DFT results

r²SCAN+rVV10 predicts that CsKC4Bi3Se (Pm) has a bulk modulus K of 38 GPa.
r2SCAN meta-GGA gives the (101) surface of CaLaGe3 (Fmmm) a surface energy per unit area of 0.63 J/m2.
r2SCAN meta-GGA gives the (021) surface of CuScHf2N4 (Cmmm) a surface energy per unit area of 1.18 J/m2.
r²SCAN+rVV10 gives Ga4Sb3As (P-43m) a crystallographic density Dx of 5.55 g cm⁻³, a ΔE vs. competing phases of 24 meV per atom and a cohesive energy (E_coh) of 3.19 eV per atom.
r2SCAN meta-GGA predicts that SbAsO4 (Pnma) has a cell volume per atom of 15.8 Å³/atom. As measured, SbAsO4 (P21/m) has a volume of 14.65 Å³/atom (diffraction).
HSE06 hybrid DFT gives SrAl2S4 (C2/c) a calculated band-gap energy of 4.32 eV.
r²SCAN+rVV10 predicts that Bi2O3 (Fd-3m) has a modulus of elasticity in shear of 22 GPa and a tensile modulus of 55 GPa. Experimentally, Bi2O3 (β (tetragonal)) has a Young's modulus of 90 GPa (490 nm film on fused quartz, (021) oriented, nanoindentation).
r2SCAN meta-GGA gives Ba2Y2Ni4Ir3 (C2/m) a crystallographic density Dx of 9.09 g cm⁻³, a ΔE vs. competing phases of 114 meV per atom, a cohesive energy (E_coh) of 5.11 eV per atom and a Fermi-level density of states of 0.78 per eV per atom.
HSE06 hybrid DFT gives Y20Zr9N32 (R32) a calculated Eg (direct) of 1.56 eV, a crystallographic density Dx of 5.81 g cm⁻³ and a ΔE vs. competing phases of 34 meV per atom.
r2SCAN meta-GGA gives ordered Ga0.5Al1.5O3 (Ia-3) a cell volume per atom of 9.1 Å³/atom.
r2SCAN meta-GGA gives Mg2SnO4 (P4122) a modulus of elasticity in shear of 75 GPa and a tensile modulus of 193 GPa.
r²SCAN+D4 gives the AlMo3Si2ON8H3 (111) surface (Cm) (remark: may be polar) a surface energy per unit area of 3.11 J/m2.
r2SCAN meta-GGA gives GdBi3O6 (P-4) (remark: the magnetic order is undecided) a site magnetic moment (max.) of 6.82 μB, a volume magnetization μ0M of 0.00 T and an energetic preference for ferromagnetism over the lowest-lying alternative ordering of 0.0 meV per magnetic atom.
the study of a defect (r²SCAN, against HSE06's band edges, with one trapped carrier's self-interaction removed) gives tin incorporated on the bismuth sublattice (Sn_{Bi}) in SrBi2O6 (P-31m) an impurity formation energy for a Fermi level at the center of the band gap of 1.53 eV.
r2SCAN meta-GGA gives the Li6Hg3Al4SiS14 (21-30) surface (P3) a surface energy per unit area of 0.44 J/m2.
r²SCAN+rVV10 gives MoHg6As7P7 (R3) a formation energy from the elements of 0.16 eV per atom.
GGA-PBEsol predicts that the Ti2Ir2PtZn (310) surface (C2/m) has a surface energy per unit area of 2.08 J/m2.
r²SCAN+rVV10 predicts that the (100) surface of La3CSb (Pm-3m) has a surface energy per unit area of 0.76 J/m2.
GGA-PBEsol predicts that NaSc27Sb6N24 (P31m) has a magnetic moment of 0.00 μ_B/atom.
GGA-PBEsol gives KTi4GeO2Te2 (P4/mmm) (compare: mixture) a V0 (PBEsol) of 19.11 Å³/atom and a PBEsol formation energy of -1.559 eV per atom.
r2SCAN meta-GGA predicts that KGd(CO3)2 (Pmc21) has a crystallographic density Dx of 4.16 g cm⁻³, a ΔE vs. competing phases of 25 meV per atom and a cohesive energy (E_coh) of 5.98 eV per atom.
r2SCAN meta-GGA predicts that Lu6PtGe2Si8 (Pmm2) has a bulk modulus K of 102 GPa.
r2SCAN meta-GGA predicts that the TbMgPd (10-10) surface (P-62m) has a surface energy per unit area of 1.13 J/m2.
r2SCAN meta-GGA gives Ta3Cr3C (Fd-3m) a formation energy from the elements of -0.21 eV per atom.
r2SCAN meta-GGA predicts that the (010) surface of Sc2Co3Al9 (C2/c) (no spin) has a surface energy per unit area of 1.69 J/m2.
the study of adsorption in HSE06+D4 (starting from r²SCAN's structures) predicts that the AgAlO2 (100) surface (Pna21) (slab: large) has a ΔE_ads(N2) at the HSE06-D4 level of -0.42 eV.
r2SCAN meta-GGA predicts that the (201) surface of FeSi-type OsSi (P213) has a surface energy per unit area of 2.42 J/m2.
r²SCAN+rVV10 predicts that Li4Ge (I4/m) has a cell volume per atom of 15.5 Å³/atom.
r²SCAN+rVV10 predicts that chalcopyrite AgInTe2 has a cell volume per atom of 33.5 Å³/atom. Measurements on it find a volume of 33.02 Å³/atom (diffraction).
r2SCAN meta-GGA gives RbIO3 (R3m) a bulk modulus K of 27 GPa.
r²SCAN+rVV10 predicts that LiIn5Se4S4 (F-43m) has a crystallographic density Dx of 5.14 g cm⁻³, a ΔE vs. competing phases of 23 meV per atom and a cohesive energy (E_coh) of 3.52 eV per atom.
r2SCAN meta-GGA gives Gd2Cr3O12 (Pba2) a bulk modulus K of 44 GPa.